DFT results

Experimentally, GeMg2 (Fm-3m) has a band gap of 0.57 eV (optical indirect gap). Within hybrid DFT (HSE06), cubic GeMg$_{2}$ (remark: doubtful: the k-mesh, or the interpolation on it, may be too coarse) is found to have a theoretical maximum bandgap in the neighbourhood of the Fermi energy of 0.538 eV and a theoretical energy of the lowest unoccupied state relative to the highest occupied state of 0.538 eV.